DFT results

hexagonal Al5Co2 (space group P63/mmc, No. 194) by AM05 (remark: doubtful: it includes the strain energy of another functional's geometry) → enthalpy of formation -0.47 eV atom⁻¹ [lab value: formation enthalpy = -290 kJ/mol (experimental value quoted from de Boer et al.)]
Mg4ZnS4Te (space group Cm) by GW (G0W0 from PBEsol) → calculated band gap 2.35 eV
Ru2Pt2CuAgAl12 (space group I4mm) by PBEsol → enthalpy of formation -0.33 eV atom⁻¹
tetragonal Al4ScTa2 (space group I4/mmm, No. 139), point defect Zr_Ta, 1 out of 8 by PBEsol → substitution energy E_sub 0.02 eV
tetragonal zircon bismuth vanadate, point defect Si_Bi, 1 out of 6 by r2SCAN → total magnetic moment per cell 1 μB, largest local spin magnetic moment μ_spin 0.924 μB
orthorhombic ordered AgTe0.5S0.5 (space group Cmc21, No. 36) by PET-MAD-S 1.6 (machine-learned potential) (remark: without LO-TO splitting) → highest Γ-point phonon frequency 262 cm⁻¹
CoTe2 (space group C2/m), (100) surface, 9.6 Å film by r2SCAN → γ_surf 0.49 J m-2
rhombohedral ordered In0.75Al0.25P (space group R-3m, No. 166), neutral point defect V_P (next to 3 Al and 3 In), 32 atoms/cell by HSE06 → density of states within about 0.4 eV of the Fermi energy 0.233 states/eV per atom
tetragonal B2Mg2NiRh5 (space group P4/mbm, No. 127), neutral point defect V_Ni, 40 atoms/cell by TASK → density of states within about 0.4 eV of the Fermi energy 0.530 states/eV per atom, DOS spin polarization near E_F -31.99 %, largest local spin magnetic moment μ_spin 1.021 μB
cubic MoN (molybdenum mononitride) (space group Pm-3m, No. 221), neutral point defect V_N, Mo-rich case, periodic cell with 24 atoms by r2SCAN-L (remark: doubtful: it includes the strain energy of another functional's geometry) → defect formation enthalpy ΔH_f 1.73 eV
hexagonal CaHgO2 (space group P63/mmc, No. 194), (11-20) surface, 3.6 Å thick film by HSE06 → calculated direct band gap 4.506 eV
orthorhombic Ga3Mn (space group Fmmm, No. 69) by HSE06 → volume 16.8 Å^3/atom